Computed values

[rev-vdW-DF2] tetragonal silver gallium telluride (space group I-42d) (remark: without LO-TO splitting): top zone-centre optical mode = 194 1/cm
[LAK] scheelite-type barium tungstate (space group I41/a) (remark: without LO-TO splitting): top zone-centre optical mode = 939 1/cm [expt.: highest zone-centre phonon 926 cm⁻¹ (scheelite, single crystal, 300 K, Raman scattering)]
[PET-OMat, harmonic, on a structure that the potential relaxed and DFT didn't] stibnite antimony trisulfide (remark: without LO-TO splitting): top zone-centre optical mode = 331 1/cm
[SCAN] cubic mercury telluride (space group F-43m) (remark: without LO-TO splitting): top zone-centre optical mode = 89 1/cm [expt.: HgTe (zinc blende, F-43m): highest zone-centre phonon 116 cm⁻¹ (film, 1.5 K, resonant Raman scattering)]
[DFT-PBEsol] spinel zinc chromite (remark: without LO-TO splitting): top zone-centre optical mode = 668 1/cm [expt.: highest zone-centre phonon 688 cm⁻¹ (cubic spinel, single crystal, 300 K, Raman scattering)]
[r2SCAN0] α-gallium telluride (remark: without LO-TO splitting): top zone-centre optical mode = 293 1/cm [expt.: highest zone-centre phonon 280 cm⁻¹ (monoclinic layered, 300 K, Raman spectroscopy)]
[r2SCAN0] alpha-KHF2 (space group I4/mcm) (remark: without LO-TO splitting): top zone-centre optical mode = 1352 1/cm [expt.: highest zone-centre phonon 1450 cm⁻¹ (infrared absorption between 90 and 293 K)]
[optB86b-vdW] Cs2AgBiBr6 (space group Fm-3m) (remark: without LO-TO splitting): top zone-centre optical mode = 175 1/cm [expt.: highest zone-centre phonon 175 cm⁻¹ (single crystal, Raman spectroscopy at 532 nm)]
[r2SCAN+rVV10] sphalerite zinc telluride (remark: without LO-TO splitting): top zone-centre optical mode = 181 1/cm [expt.: highest zone-centre phonon 177 cm⁻¹ (zinc blende, single crystal, 300 K, off-resonance Raman)]
[rVV10] monoclinic Ga2S3 (space group Cc) (remark: without LO-TO splitting): top zone-centre optical mode = 372 1/cm [expt.: highest zone-centre phonon 407 cm⁻¹ (powder, Raman scattering)]
[DFT-HSE06] pyrophanite (manganese titanate) (remark: without LO-TO splitting): top zone-centre optical mode = 700 1/cm [expt.: highest zone-centre phonon 684 cm⁻¹ (ilmenite, ceramic, 300 K, Raman spectroscopy)]
[r2SCAN, harmonic] monoclinic lithium trivanadate (space group P21/m) (remark: without LO-TO splitting): top zone-centre optical mode = 1063 1/cm
[LAK] AlN (space group F-43m) (remark: without LO-TO splitting): top zone-centre optical mode = 667 1/cm [expt.: AlN (F-43m): highest zone-centre phonon 646 cm⁻¹ (film, infrared spectroscopic ellipsometry)]
[PBE0] orthorhombic Sb2Se3 (space group Pnma) (remark: without LO-TO splitting): top zone-centre optical mode = 246 1/cm [expt.: highest zone-centre phonon 213.3 cm⁻¹ (orthorhombic Pbnm, single crystal, Raman spectroscopy)]
[HSEsol] orthorhombic potassium chromate (space group Pnma) (remark: without LO-TO splitting): top zone-centre optical mode = 1013 1/cm
[RPBE] monoclinic bismuth manganite (space group C2/c) (remark: without LO-TO splitting): top zone-centre optical mode = 497 1/cm [expt.: highest zone-centre phonon 637 cm⁻¹ (at 300 K, by Raman spectroscopy, on a single crystal)]
[vdW-DF-cx] tetragonal Na3SbS4 (space group P-421c) (remark: without LO-TO splitting): top zone-centre optical mode = 375 1/cm
[DFT (LDA)] stannite CZTSe (remark: without LO-TO splitting): top zone-centre optical mode = 230 1/cm [expt.: Cu2ZnSnSe4 (I-4): highest zone-centre phonon 236 cm⁻¹ (powder, Raman)]
[PET-OMat, harmonic, on a structure that the potential relaxed and DFT didn't] SrFe12O19 (space group P63/mmc) (remark: without LO-TO splitting): top zone-centre optical mode = 707 1/cm [expt.: SrFe12O19 (hexagonal M-type hexaferrite, P63/mmc): highest zone-centre phonon 734 cm⁻¹ (film, 300 K, Raman)]
[optB88-vdW] Ta4AlC3 (space group P63/mmc) (remark: without LO-TO splitting): top zone-centre optical mode = 668 1/cm [expt.: highest zone-centre phonon 685 cm⁻¹ (α, highest Raman-active mode, E1g, Raman spectroscopy)]
[r2SCAN0] chalcostibite copper antimony disulfide (remark: without LO-TO splitting): top zone-centre optical mode = 363 1/cm [expt.: CuSbS2 (orthorhombic chalcostibite, Pnma): highest zone-centre phonon 332 cm⁻¹ (film, Raman spectroscopy)]
[revPBE] cubic zinc sulfide (remark: without LO-TO splitting): top zone-centre optical mode = 250 1/cm [expt.: highest zone-centre phonon 278 cm⁻¹ (at 16 K, by Raman scattering)]
[DFT-PBEsol] rocksalt barium selenide (remark: without LO-TO splitting): top zone-centre optical mode = 107 1/cm [expt.: highest zone-centre phonon 100 cm⁻¹ (infrared reflection TO mode)]
[RPBE] MAX-phase V2GeC (remark: without LO-TO splitting): top zone-centre optical mode = 660 1/cm